formula & symmetry & case & method & remark & result & lab value \\
\hline
AgSnSb & F-43m & - & hybrid DFT (HSE06) & - & E_f 0.08 eV per atom & - \\
4H-zinc sulphide & P63mc & uniaxial strain ε = +1% along [11-20] & hybrid DFT (HSE06) & - & computed E_gap 3.39 eV & unstrained ZnS (4H, P63mc): band gap 3.85 eV \\
LiZr3 & Pmmn & - & DFT (r2SCAN) & doubtful & electron-phonon resistivity at 300 K 143.1 μΩ cm & - \\
PbSnSSe & R-3m & - & hybrid DFT (HSE06) & doubtful: the gap is so narrow that the bands may be inverted & hole effective mass mh* harmonically averaged over directions 0.075 m₀ & - \\
BaScGeF & P4/nmm & (110) biaxial strain, ε = -1% & BEEF-vdW & - & computed smallest valence-to-conduction band gap at the same k-point 0.650 eV & - \\
In4BiSb3 & I4mm & at 2 GPa & DFT (r2SCAN) & - & lattice parameter a 6.784 Å; unit-cell parameter c 9.921 Å; mass density 7.516 g/cm3; mean nearest-neighbour distance 2.981 Å; minimum distance from Sb to its nearest neighbors 2.971 Å; maximum first-shell bond length around antimony 2.978 Å & - \\
Au2Ge2BiSb & Pm & uniaxial strain ε = +1% along [001] & DFT (r2SCAN) & doubtful: the k-mesh, or the interpolation on it, may be too coarse & b lattice parameter 4.012 Å; unit-cell parameter c 6.813 Å & - \\
Y2InO & R-3m & - & DFT (r2SCAN) & - & ab-plane electron-phonon resistivity at 300 K 28.10 μΩ cm; ρph(300 K) along c 72.40 μΩ cm; EPC constant λ 0.468; electronic mean free path ℓ at 300 K 6.346 nm & - \\
Ga4Te3Se & Pm & +4.5% [100]/[010] shear strain & HSE06+D3(BJ) & - & lowest q = 0 optical phonon frequency ν_opt (minus sign if imaginary) 49.47 1/cm & - \\
AgCuSc2Se4 & I-42m & +1.5% uniaxial strain along [001] & AM05 & - & volume 25.3 A^3/atom & - \\
WHfMo2S8 & P-6m2 & - & rVV10 & - & second-order elastic constant C33 55.66 GPa; second-order elastic constant C44 9.60 GPa; Poisson's ratio (Voigt–Reuss–Hill average) 0.279 & - \\
CdGaAlSSe3 & P1 & (001) biaxial strain, ε = -1% & HSE12 & - & volume 25.1 A^3/atom & - \\
Nb2In & I4/mmm & - & hybrid DFT (HSE06) & - & E_f -0.06 eV per atom & - \\
W2S3Te & P3m1 & uniaxial strain ε = -1% along [11-20] & B1WC & - & computed E_gap 1.21 eV & - \\
YAlH6 & R-3m & - & rSCAN & - & N(E) within ~0.2 eV of EF 0.026 states/eV per atom & - \\
Sc5AlN6 & Pmmm & - & DFT (PBEsol) & - & volume 10.7 A^3/atom & - \\
ZnMg4Se2Te3 & I-4m2 & - & r2SCAN+rVV10+SOC & - & computed E_gap 1.90 eV & - \\
AlB2N3 & Imm2 & -1.5% uniaxial strain along [010] & DFT (r2SCAN) & - & E(ε) − E(0) 3.295 meV per atom; uniaxial normal stress (compression negative) -9.423 GPa & - \\
rutile germania & - & +1.5% [001]/[100] shear strain & DFT (PBEsol) & without LO-TO splitting & maximum zone-center phonon frequency (no LO-TO splitting) 817 1/cm & unstrained GeO2 (rutile, P42/mnm): highest zone-centre phonon 870 cm⁻¹ (single crystal, nonpolarized backscattering Raman) \\
LaCaNiCu & Amm2 & - & DFT (LDA) & - & E_f -0.18 eV per atom & - \\
rock-salt InN & Fm-3m & -0.8% biaxial strain in the (110) plane & rSCAN & - & volume 12.5 A^3/atom & unstrained InN (P63mc): volume 15.39 Å³/atom (diffraction) \\
CuAgGaAlO4 & I-4 & - & SevenNet-0 (machine-learned potential) & - & E_f -1.53 eV per atom & - \\
Sc2CS & R3m & (0001) biaxial strain, ε = +1% & DFT (r2SCAN) & - & lattice parameter a 3.464 Å; unit-cell parameter c 18.16 Å; mass density 3.537 g/cm3; mean nearest-neighbour distance 2.426 Å; minimum distance from Sc to its nearest neighbors 2.334 Å; maximum first-shell bond length around scandium 2.366 Å & - \\
Fe2AlGe & P4/mmm & - & DFT (LDA) & - & N(E) within ~0.4 eV of EF 0.886 states/eV per atom; maximum site-projected spin moment 0.000 Bohr magnetons & - \\